crystal & symmetry & case & theory & theoretical band gap [eV] & lab value \\
\hline
TlAgSe & P4/nmm & - & HSE06 & 1.0 & - \\
MgZnO2 & P-3m1 & at 20 GPa & PBEsol & 2.4 & Mg0.5Zn0.5O (alloy): band gap = 4.5 eV (film, metastable solid solution) \\
KSrSCl & R3m & - & PBEsol & 3.2 & - \\
NbVAu2 & P4/mmm, #123 & under biaxial strain of +1.5% in the (110) plane & HSE03 & 0.0 & - \\
MgSn2S3 & Immm, #71 & using the MgPb2S3 cell parameters & r²SCAN & 0.3 & - \\
InAl2P2As & Cm, #8 & using the InAl2P2Sb cell parameters & HSE06 & 2.1 & - \\
NaLiZnSe2 & P3m1, #156 & - & LDA & 1.2 & - \\
MgHgSe2 & P-4m2, #115 & ε_biax = +3.6% in the (001) plane, all other strains zero & RS-DDH & 1.1 & - \\
InSiTe3 & P-31m, #162 & under biaxial strain of +1.6% in the (0001) plane & HSE06+D3 & 1.0 & - \\
caesium cadmium chloride (CsCdCl3) & P63/mmc, #194 & using the FrCdCl3 cell parameters & DD-r²SCANH & 7.1 & CsCdCl3 (hexagonal perovskite, P63/mmc): optical gap = 5.13 eV (nanostructure, diffuse reflectance UV-vis) \\
beta-beryllia & - & - & r²SCAN & 8.1 & BeO (wurtzite, P63mc): band gap = 10.59 eV \\
HgZn3Se2Te2 & P3m1 & - & HSE06 & 0.5 & - \\